* ZnO (P3m1, no. 156), +1.2% equibiaxial strain in (0001): BLYP m$_h$* (harmonic average over directions) 0.442 mₑ, strain energy per atom 3.331 meV/atom, average in-plane stress (tensile positive) 2.893 GPa; vs measured: unstrained ZnO (wurtzite, P63mc): hole mass = 0.59 m_e (single value)
* BaAlCuS$_3$ (Cmcm, no. 63): DFT (PBEsol) (remark: doubtful) m$_h$* (harmonic average over directions) 0.820 mₑ
* CdP$_2$ (Pna2$_1$, no. 33), +1% equibiaxial strain in (100): GLLB-SC m$_h$* (harmonic average over directions) 0.613 mₑ
* Ca$_2$VO$_3$ (Immm, no. 71): r2SCAN meta-GGA (remark: doubtful) m$_h$* (harmonic average over directions) 4.998 mₑ
* Rb$_2$Ge$_3$Te$_5$ (C2/m, no. 12): HSE06 hybrid DFT (remark: doubtful: the gap is so narrow that the bands may be inverted) m$_h$* (harmonic average over directions) 0.537 mₑ
* C$_6$H$_4$BCl$_3$N$_2$Se (C2/m, no. 12), at a pressure of 1.5 GPa: HSE06+D3(BJ) (remark: doubtful) m$_h$* (harmonic average over directions) 1.922 mₑ
* WS$_2$ (P-6m2, no. 187), at a pressure of 1.5 GPa: mTASK m$_h$* (harmonic average over directions) 0.825 mₑ; vs measured: WS2 (single layer, P63/mmc): hole mass = 0.39 m_e (monolayer, film, 300 K, parabolic fit of ARPES bands)
* Si$_2$N$_2$O (Cmc2$_1$, no. 36): LAK m$_h$* (harmonic average over directions) 2.361 mₑ
* SiC (P3m1), +2% uniaxial strain along [1-100]: DFT (PBEsol) m$_h$* (harmonic average over directions) 0.637 mₑ, median optical transition energy E$_{med}$ 7.090 eV, strain energy per atom 5.854 meV/atom, uniaxial normal stress (compression negative) 9.083 GPa; vs measured: unstrained SiC (α, hexagonal, P63mc): hole mass = 1 m_e
* C$_{18}$H$_{18}$Cl$_2$N$_2$O$_2$ (P-1, no. 2), -1% equibiaxial strain in (010): r²SCAN+D3(BJ) m$_h$* (harmonic average over directions) 3.029 mₑ, strain energy per atom 0.117 meV/atom, average in-plane stress (tensile positive) -0.210 GPa
* Y3CuO6 (P-1): DFT (PBEsol) (remark: doubtful) m$_h$* (harmonic average over directions) 1.365 mₑ
* Cu$_4$I$_3$Cl (P-43m, no. 215), -1.5% equibiaxial strain in (001), other strain components zero: GFN1-xTB (tight binding) m$_h$* (harmonic average over directions) 0.991 mₑ, strain energy per atom 4.559 meV/atom, average in-plane stress (tensile positive) -1.840 GPa
* LiZnCdGaSe$_4$ (I-4, no. 82): DFT (PBEsol) m$_h$* (harmonic average over directions) 0.400 mₑ
* Sn$_3$SiS$_4$Se$_4$ (P2/m, no. 10), +1.5% equibiaxial strain in (100), other strain components zero: rev-vdW-DF2 m$_h$* (harmonic average over directions) 0.854 mₑ, strain energy per atom 4.651 meV/atom, average in-plane stress (tensile positive) 2.101 GPa
* Sc$_2$GeTe (I-42d, no. 122): r2SCAN meta-GGA m$_h$* (harmonic average over directions) 0.934 mₑ
* PbZrO$_3$ (Amm2, no. 38): r2SCAN meta-GGA m$_h$* (harmonic average over directions) 0.611 mₑ
* Mg$_2$CdZnS$_4$ (P3m1, no. 156), +1.2% equibiaxial strain in (0001): TASK m$_h$* (harmonic average over directions) 0.800 mₑ
* Al$_4$CO$_4$ (Cmc2$_1$, no. 36), under uniaxial strain of +1% in the [001] direction: r2SCAN meta-GGA (remark: doubtful) m$_h$* (harmonic average over directions) 5.320 mₑ
* C17H10N5O8S4 (P-1): optB86b-vdW (remark: doubtful) m$_h$* (harmonic average over directions) 2.943 mₑ
* KInBr$_3$ (R3, no. 146): r²SCAN+D3(BJ) m$_h$* (harmonic average over directions) 1.152 mₑ
* Cs$_4$SrCaMg$_2$Bi$_4$ (P1, no. 1): r2SCAN meta-GGA (remark: doubtful) m$_h$* (harmonic average over directions) 1.925 mₑ
* Al$_3$GaSe$_6$ (Cm, no. 8): GLLB-SC m$_h$* (harmonic average over directions) 0.569 mₑ
* Hg$_2$Be$_5$S$_7$ (I-4m2, no. 119): r2SCAN meta-GGA m$_h$* (harmonic average over directions) 0.652 mₑ
* HBr phase III: r2SCAN meta-GGA m$_h$* (harmonic average over directions) 1.202 mₑ
* NaHgPS$_4$ (I-4, no. 82): BEEF-vdW m$_h$* (harmonic average over directions) 1.534 mₑ
* RbHg$_2$ScTe$_4$ (I222, no. 23): MGGAC m$_h$* (harmonic average over directions) 1.319 mₑ
* tetragonal rutile SnO$_2$, -3% equibiaxial strain in (100): AM05 m$_h$* (harmonic average over directions) 2.407 mₑ, strain energy per atom 18.77 meV/atom, average in-plane stress (tensile positive) -8.006 GPa
* CS$_{14}$ (R-3m, no. 166), at a pressure of 1.5 GPa: DFT-LDA m$_h$* (harmonic average over directions) 2.624 mₑ
* CuBS$_2$ (I-42d, no. 122), +0.8% equibiaxial strain in (100): DFT (PBEsol) m$_h$* (harmonic average over directions) 0.606 mₑ, strain energy per atom 0.914 meV/atom, average in-plane stress (tensile positive) 1.431 GPa
* TeSO4 (C2/c), at 4 GPa: r²SCAN+D3(BJ) (remark: doubtful) m$_h$* (harmonic average over directions) 3.420 mₑ
* Li$_2$BaPH (Cmcm, no. 63): r2SCAN meta-GGA m$_h$* (harmonic average over directions) 0.436 mₑ
* willemite-II Si$_3$N$_4$, +1% equibiaxial strain in (001): r2SCAN meta-GGA (remark: doubtful) m$_h$* (harmonic average over directions) 1.333 mₑ